Calculated properties

formula  space group  theory  V/N [Å3/atom]  measured
Gd2O3  #206  r²SCAN  16  volume = 15.70 Å³/atom (diffraction)